First-principles data

compound, space group, case, experiment, method, result
Zr5Nb3N8, Im-3m, "neutral N vacancy, N-rich", -, DFT-PBEsol, formation enthalpy 1.1 eV
RuOF2, #15, -, -, DFT (r2SCAN), magnetic moment 0.0 Bohr magnetons per atom
BaSiP2, #15, -, -, DFT (r2SCAN), bulk modulus B0 58 GPa
Rb12Zn17GeS24, #5, Li_Zn center, -, "the study of a defect (r2SCAN, against HSE06's band edges, with one trapped carrier's self-interaction removed)", dopant formation energy ΔEf at EF = E_VBM + Eg/2 -0.20 eV
ZnMn3TeO10, #102, -, -, r2SCAN+U, V/N 10 Å^3/atom
zirconium silver antimonide (ZrAgSb2), #59, -, -, DFT (r2SCAN), magnetic moment 0.0 Bohr magnetons per atom
SrCuSF, #129, -, band gap 3.1 eV, HSEsol, calculated minimum vertical gap between the valence and conduction bands 2.90 eV; density 5.14 g/cc; energy relative to competing phases -23 meV/atom
tetragonal BaNi2As2, I4/mmm, -, -, DFT (r2SCAN), bulk modulus B0 70 GPa
gadolinium protactinium oxide (GdPaO4), #166, -, -, DFT (r2SCAN), V/N 13 Å^3/atom
KTlBa5Nb8O26, #3, -, -, DFT (r2SCAN), V/N 16 Å^3/atom
K2BaHgTe2, P-3m1, -, -, r2SCAN+rVV10, density 5.17 g/cc; energy relative to competing phases 51 meV/atom; cohesive energy per atom 2.89 eV atom⁻¹
elpasolite Cs2NaScBr6, Fm-3m, (111) surface, -, r2SCAN+rVV10, ionization potential 5.5 eV
intermetallic Ni3SnBi, #62, -, -, r2SCAN+rVV10, density 10.78 g/cc; energy relative to competing phases 71 meV/atom; cohesive energy per atom 4.20 eV atom⁻¹; DOS at the Fermi level 0.56 per eV per atom
titanium aluminum nitride (Ti5Al3N3), #156, -, -, "RPA on RPBE's orbitals, for r2SCAN+rVV10's lowest face", E_surf (RPA) 1.15 J/m^2
Zr5Al2C3, R-3m, (10-11) surface, -, DFT (r2SCAN), surface energy per unit area 2.0 J/m^2
SrCu2GeSe4, #40, -, -, hybrid DFT (HSE06), calculated minimum vertical gap between the valence and conduction bands 1.85 eV